When AuCu3-type Ga3Ho is calculated with r2SCAN meta-GGA, the average volume per atom is 18.7 A^3/atom. In experiments on Ga3Ho (Pm-3m), the volume is 18.87 Å³/atom (diffraction).